{"compound": "Ca2Ag2Al", "space_group": "Immm", "method": "PBEsol", "near-Fermi-level density of states (DOS, window half-width ≈ 0.2 eV) [states/eV per atom]": 0.469}
{"compound": "Nb3In", "space_group": "P4/mmm", "method": "optB88-vdW", "cell volume per atom [Å³ per atom]": 19, "expt.": "Nb3In (Pm-3n): volume 18.64 Å³/atom (diffraction)"}
{"compound": "CrPt₂Ni", "space_group": "P4/mmm", "method": "r2SCAN", "cell parameter a [angstrom]": 3.844, "lattice constant c [angstrom]": 3.696, "theoretical density [g/cm3]": 15.23, "average nearest-neighbour interatomic distance [angstrom]": 2.666, "Ni–neighbour distance averaged over the 12 closest atoms [angstrom]": 2.684}
{"compound": "VSnS2Se2", "space_group": "P-3m1", "method": "rVV10", "calculated band gap [eV]": 0.0}
{"compound": "CaPt₃P", "space_group": "I4mm", "method": "rev-vdW-DF2", "ΔEf [eV atom⁻¹]": -0.8}
{"compound": "Ag₇AuSn₂Sb₂", "space_group": "Fmm2", "method": "WC", "remark": "doubtful: it includes the strain energy of another functional's geometry", "energy relative to the composition-weighted average of Ag₄SnSb and Au₄SnSb in their P4mm forms [meV/atom]": -9.816}
{"compound": "Ti₆PtAl", "space_group": "Pm3̄", "method": "r2SCAN", "near-Fermi-level density of states (DOS, window half-width ≈ 0.2 eV) [states/eV per atom]": 1.333}
{"compound": "YZn₃Co₂", "space_group": "Cmmm", "method": "EV93", "magnetic moment per atom [μ_B/atom]": 0.3}
{"compound": "KPd2H", "space_group": "Fd-3m", "method": "PBEsol", "G_VRH [GPa]": 19.94, "E_Hill [GPa]": 54.70, "C11 [GPa]": 94.16, "C12 [GPa]": 59.25, "C44 [GPa]": 21.80, "isotropic Poisson ratio (VRH)": 0.371}
{"compound": "Ta₄GeSiN₂", "space_group": "P6̄m2", "method": "PBEsol", "wavenumber of the lowest-lying optical phonon at the Brillouin zone centre (negative if imaginary) [cm-1]": 78.86, "phonon-limited basal-plane resistivity at room temperature [μΩ cm]": 37.03, "phonon-induced electrical resistivity in the c direction at room temperature [μΩ cm]": 29.25, "electron-phonon interaction constant lambda": 0.786, "conduction-electron mean free path at room temperature [nm]": 3.899}
{"compound": "Ga5P4Sb", "space_group": "Imm2", "system": "+0.5% biaxial strain in the (100) plane", "method": "mBEEF", "cell volume per atom [Å³ per atom]": 22}
{"compound": "Hg2Mg2S3Se", "space_group": "Pmm2", "method": "HSE06", "wavenumber of the lowest-lying optical phonon at the Brillouin zone centre (negative if imaginary) [cm-1]": 27.95}
{"compound": "Mn2Mo", "space_group": "I4/mmm", "method": "PET-OMat-S (machine-learned potential)", "ΔEf [eV atom⁻¹]": 0.1}
{"compound": "Ba₂RuInO₆", "space_group": "Fm3̄m", "method": "r2SCAN", "remark": "not the ground state; doubtful", "harmonic mean of the directional hole effective masses [m_e]": 2.219}
{"compound": "Ag₄Al", "space_group": "I4/m", "method": "PET-OMAD-S (machine-learned potential)", "C44 [GPa]": 60.06, "frequency of the highest optical mode at Γ in the computed cell [cm-1]": 245.4, "isotropic Poisson ratio (VRH)": 0.410, "vL (polycrystal) [km/s]": 3.853, "aggregate shear-wave velocity VS [km/s]": 1.504, "elastic-constant Debye temperature TD [K]": 200.4}
{"compound": "WTiC2", "space_group": "P-6", "method": "optB86b-vdW", "cell volume per atom [Å³ per atom]": 11}